DFT results

| Compound | Symmetry | Case | Theory | Remark | Result | experiment |
|---|---|---|---|---|---|---|
| Ti6CP5 | P2/m | - | GGA-PBE | doubtful: the average over energy may be far from the value at the Fermi level itself, and can even change the other way | N(E) within ~0.4 eV of EF 0.557 states/eV per atom | - |
| Sb4Ga3BN8 | Pm | - | RPBE | - | N(E) within ~0.4 eV of EF 0.200 states/eV per atom | - |
| Hf2VC3 | C2/m | [010] axis strained by +2%, remaining dimensions unchanged | GGA-PBE | - | N(E) within ~0.4 eV of EF 0.387 states/eV per atom; longitudinal stress in uniaxial tension (+) or compression (−) 9.149 GPa | - |
| AuAg2Cu2In7 | P2 | pressurized to 6 GPa | GGA-PBEsol | - | N(E) within ~0.4 eV of EF 0.342 states/eV per atom | - |
| HfZr3S8 | P4/mmm | pressurized to 5 GPa | GGA-PBE | - | N(E) within ~0.4 eV of EF 0.233 states/eV per atom | - |
| SrLaAuSi3 | Amm2 | - | LDA | doubtful | N(E) within ~0.4 eV of EF 0.445 states/eV per atom | - |
| TaV4Si3 | I4/mcm | - | GGA-PBEsol | - | N(E) within ~0.4 eV of EF 0.760 states/eV per atom | - |
| CoPtNi2Si4 | P21/m | - | revTPSS | - | N(E) within ~0.4 eV of EF 0.301 states/eV per atom | - |
| Pt8Bi2Te | P4/mmm | - | GGA-PBE | - | N(E) within ~0.4 eV of EF 0.423 states/eV per atom | - |
| Mg3Cu5O8 | Pm | - | LDA | - | N(E) within ~0.4 eV of EF 0.768 states/eV per atom | - |
| TiPt3SSe7 | Pm | pressurized to 3 GPa | r²SCAN | doubtful | N(E) within ~0.4 eV of EF 0.206 states/eV per atom | - |
| Sr2Cu3O4Br2 | I4/mmm | -0.5% uniaxial strain along [001] | GGA-PBEsol | - | N(E) within ~0.4 eV of EF 0.251 states/eV per atom; spin polarization near the Fermi level 9.97 %; maximum local spin moment 0.458 μ_B; elastic strain energy 0.102 meV per atom; longitudinal stress in uniaxial tension (+) or compression (−) -0.201 GPa | - |
| TiTaO4 | P-421m | - | GGA-PBEsol | - | N(E) within ~0.4 eV of EF 0.524 states/eV per atom; spin polarization near the Fermi level 38.58 %; maximum local spin moment 0.486 μ_B | - |
| Hf3NbO8 | P-4m2 | biaxially strained by -1.6% in the (110) plane | GGA-PBE | doubtful: the average over energy may be far from the value at the Fermi level itself, and can even change the other way | N(E) within ~0.4 eV of EF 0.261 states/eV per atom | - |
| Si3Sb4 | P63/m | - | vdW-DF-cx | - | N(E) within ~0.4 eV of EF 0.321 states/eV per atom | - |
| Ag2CuAl | Cm | Cm chemical order, 50% hetero-pairs | LDA | - | N(E) within ~0.4 eV of EF 0.263 states/eV per atom | - |
| HfZr6TiN8 | P2/m | [010] axis strained by +3%, remaining dimensions unchanged | r²SCAN | - | N(E) within ~0.4 eV of EF 0.347 states/eV per atom; elastic strain energy 14.37 meV per atom; longitudinal stress in uniaxial tension (+) or compression (−) 12.83 GPa | - |
| NiO (nickel oxide) | P4/nmm | - | rev-vdW-DF2 | - | N(E) within ~0.4 eV of EF 0.863 states/eV per atom | - |
| Co2FeAl | Cmcm | - | GGA-PBE | - | N(E) within ~0.4 eV of EF 0.457 states/eV per atom; spin polarization near the Fermi level 1.23 %; maximum local spin moment 2.742 μ_B | CoFe0.5Al0.5 (Pm-3m): ordered moment 2.68 μB (film, 10 nm, for Fe, 300 K, XMCD sum rules) |
| Sn2Si4C3Ge3 | P3m1 | biaxially strained by +3.6% in the (0001) plane | r²SCAN+rVV10 | - | N(E) within ~0.4 eV of EF 0.153 states/eV per atom | - |
| SrCa2Ni3O6 | Cmmm | - | r²SCAN | - | N(E) within ~0.4 eV of EF 0.408 states/eV per atom; spin polarization near the Fermi level -51.81 %; maximum local spin moment 0.777 μ_B | - |
| CeLuB6C6 | R3m | - | PW91 | doubtful | N(E) within ~0.4 eV of EF 0.450 states/eV per atom | - |
| ZrTa2C3 | C2/m | - | GGA-PBEsol | - | N(E) within ~0.4 eV of EF 0.285 states/eV per atom; energy relative to the C2/m ordering with 50% unlike pairs -14.18 meV per atom | - |
| ReWMoO9 | P2/m | cell parameters taken from CrWMoO9 | GGA-PBE | - | N(E) within ~0.4 eV of EF 0.126 states/eV per atom | - |
| Si8C3Ge5 | Cm | - | MS2 | - | N(E) within ~0.4 eV of EF 0.125 states/eV per atom | - |
| VNb2TaSe8 | Cmmm | - | r²SCAN | - | N(E) within ~0.4 eV of EF 0.511 states/eV per atom; spin polarization near the Fermi level 28.86 %; maximum local spin moment 2.004 μ_B | - |
| Ru2PS2Br | P21 | biaxially strained by +2.25% in the (001) plane | r²SCAN+SOC | doubtful: the average over energy may be far from the value at the Fermi level itself, and can even change the other way | N(E) within ~0.4 eV of EF 0.186 states/eV per atom | - |
| V3PdHg8 | P4/mmm | cell parameters taken from V3PdZn8 | GGA-PBE | doubtful: the average over energy may be far from the value at the Fermi level itself, and can even change the other way | N(E) within ~0.4 eV of EF 0.707 states/eV per atom | - |
| Mo6PbS8 Chevrel phase | - | biaxially strained by -3% in the (0001) plane | LDA | doubtful | N(E) within ~0.4 eV of EF 0.435 states/eV per atom | - |
| Ba2YCu3O8 | P4/mmm | -1% biaxial strain in the (001) plane | r²SCAN | - | N(E) within ~0.4 eV of EF 0.448 states/eV per atom; elastic strain energy 3.007 meV per atom; average in-plane stress (tensile positive) -3.596 GPa | - |
| delta-molybdenum mononitride | P63mc | uniaxial strain ∥ [0001]: -3% | GGA-PBEsol | - | N(E) within ~0.4 eV of EF 0.373 states/eV per atom; elastic strain energy 18.07 meV per atom; longitudinal stress in uniaxial tension (+) or compression (−) -18.79 GPa | - |
| VS2 (vanadium disulfide) | Pa-3 | - | GGA-PBEsol | doubtful | N(E) within ~0.4 eV of EF 0.924 states/eV per atom; spin polarization near the Fermi level 52.45 % | - |